{"compound": "KTmZrSe4", "space_group": "P2/c", "system": "gap: HSE06, wavelength: 589, thickness: 500", "method": "r2SCAN+rVV10 with independent particles and HSE06's gap, where absorption reaches 1 per μm", "remark": "0.55 eV above the gap", "absorption onset (α = 1 μm⁻¹) [eV]": 2.41}
{"compound": "Ba3Si2O5Br4", "space_group": "P4212", "method": "PBEsol ΔSCF, scaled to measurement", "remark": "in a strongly distorted host", "predicted lowest Ce³⁺ 4f → 5d excitation energy [eV]": 3.77}
{"compound": "Zr8Pb5C6", "space_group": "P2/m", "system": "point defect He_i", "method": "r²SCAN", "remark": "in a cell of 38 atoms", "binding energy of an extra helium atom to the host lattice [eV]": -0.23, "volume change on inserting one He atom [Å3]": 2.6}
{"compound": "Fe2Pd5Pt2", "space_group": "C2/m", "system": "(001) face, slab: large", "method": "RPBE", "O adsorption energy (RPBE) [eV]": 1.75}
{"compound": "Li2HfNb6O11", "space_group": "P-3m1", "system": "(0001) face", "method": "r²SCAN", "specific surface energy [J/m²]": 1.72}
{"compound": "V2O5 (vanadium pentoxide)", "space_group": "Pnma", "method": "HSE", "E_f [eV per atom]": -2.35, "measured": "V2O5 (Pmmn): formation enthalpy -373 kcal/mol (298 K)"}
{"compound": "Ra5Hg3Sb", "space_group": "Cmmm", "method": "r2SCAN+rVV10", "volume [Å3/atom]": 41.8}
{"compound": "Ca6TiO8", "space_group": "Fm-3m", "method": "HSE", "net magnetization [Bohr magnetons per atom]": 0.00}
{"compound": "ScPt3", "space_group": "R-3m", "method": "r²SCAN", "volume [Å3/atom]": 15.8, "measured": "ScPt3 (Pm-3m): volume 15.50 Å³/atom (diffraction)"}
{"compound": "In9Se8", "space_group": "P6_3/mmc", "system": "NSP calculation", "method": "r2SCAN+rVV10", "ρ_calc [g/cm^3]": 5.19, "E_coh [eV per atom]": 3.21, "electronic DOS g(EF) [per eV per atom]": 0.272}
{"compound": "PdInSn", "space_group": "Cmce", "system": "(311) face", "method": "r²SCAN", "work function φ [eV]": 4.30}
{"compound": "AlTi3O8", "space_group": "P-1", "system": "NSP calculation", "method": "r2SCAN+U", "volume [Å3/atom]": 11.4}
{"compound": "BeIn2S4", "space_group": "I-4", "method": "r2SCAN+rVV10", "shear modulus of elasticity [GPa]": 25, "modulus of elasticity [GPa]": 65}
{"compound": "Ta2FeCo5Be2", "space_group": "P4/mbm", "method": "r²SCAN", "ρ_calc [g/cm^3]": 10.74, "energy relative to competing phases [meV/atom]": 14, "E_coh [eV per atom]": 5.40, "electronic DOS g(EF) [per eV per atom]": 0.35}
{"compound": "BaIr2As2", "space_group": "I4/mmm", "method": "r2SCAN+rVV10", "volume [Å3/atom]": 21.2}
{"compound": "LaNi3", "space_group": "Pmma", "method": "r2SCAN+rVV10", "remark": "the magnetic order is undecided", "maximum local magnetic moment [Bohr magnetons]": 0.33, "magnetization [T]": 0.10, "magnitude of the spin polarisation P at the Fermi energy [%]": 45, "energy of the lowest non-ferromagnetic order relative to the ferromagnetic state [meV per magnetic atom]": 1.7}
{"compound": "RbSr6N12", "space_group": "I4/mmm", "method": "r2SCAN+rVV10", "E_f [eV per atom]": -0.65}
{"compound": "MgO (magnesium oxide)", "method": "r2SCAN's harmonic phonons, and in part a learned potential's expansion of a structure that it relaxed and DFT didn't", "zero-point renormalization of the band gap (r2SCAN phonons) [meV]": -683, "ΔEg(300 K) vs. the clamped-nuclei gap (r²SCAN phonons) [meV]": -791, "band gap temperature coefficient near 300 K (r2SCAN phonons) [meV/K]": -0.811}
{"compound": "Li6TaSb17O48", "space_group": "C2", "method": "the study of doping limits (r2SCAN, against HSE06's band edges)", "n-type doping limit below the CBM [eV]": -1.43, "p-type doping limit relative to the valence band maximum [eV]": 1.55}
{"compound": "Zr15N16", "space_group": "Pmma", "system": "(001) face", "method": "r²SCAN", "remark": "on the first side of (001), next to Zr", "activation barrier Ea for dissociative adsorption of CH4(g) calculated with the r2SCAN functional [eV]": 0.56, "CH4 dissociation barrier relative to the adsorbed molecule at the r2SCAN level [eV]": 0.74, "CH4 dissociation TS energy (r2SCAN) [eV]": 0.56, "final-state energy for CH4 dissociation onto adjacent sites (r2SCAN) [eV]": -1.48}
{"compound": "CuAl31As31I", "space_group": "R3m", "method": "r2SCANh", "net magnetization [Bohr magnetons per atom]": 0.00}
{"compound": "Na3VSe4", "space_group": "I-42d", "method": "r2SCAN+rVV10", "shear modulus of elasticity [GPa]": 11, "modulus of elasticity [GPa]": 30}
{"compound": "Nb8O9N7", "space_group": "P1", "method": "r²SCAN", "ρ_calc [g/cm^3]": 6.36, "energy relative to competing phases [meV/atom]": 7, "E_coh [eV per atom]": 6.69, "electronic DOS g(EF) [per eV per atom]": 0.30}
{"compound": "ordered Li4GeTe0.5Se3.5", "space_group": "Pmn2_1", "method": "HSE", "theoretical energy band gap [eV]": 2.69}
{"compound": "Na3CuAl4O8", "space_group": "P1", "method": "r²SCAN", "self-trapped hole (STH) binding energy [eV]": 1.12, "self-trapped hole (STH) level above Ev [eV]": 2.03}
{"compound": "Na4ZnWN4", "space_group": "I222", "method": "HSE", "net magnetization [Bohr magnetons per atom]": 0.00}
{"compound": "KSc3In2Se6", "space_group": "Cmcm", "method": "HSE", "theoretical energy band gap [eV]": 1.16}
{"compound": "ordered GaSb0.25As0.25P0.5", "space_group": "Pc", "method": "HSE", "theoretical min. direct gap [eV]": 1.51, "bandgap calculated with spin–orbit coupling (SOC) [eV]": 1.41}
{"compound": "Ti3Mo3Hg", "space_group": "P4/nmm", "method": "r²SCAN", "volume [Å3/atom]": 16.5}
{"compound": "CsCu4Sn2", "space_group": "R-3m", "method": "r2SCAN+rVV10", "net magnetization [Bohr magnetons per atom]": 0.00}
{"compound": "CuSbTe", "space_group": "I41md", "method": "r²SCAN", "bulk modulus [GPa]": 54}
{"compound": "IrGa32As7P24", "space_group": "P-43m", "system": "(100) face", "method": "r²SCAN", "specific surface energy [J/m²]": 1.20}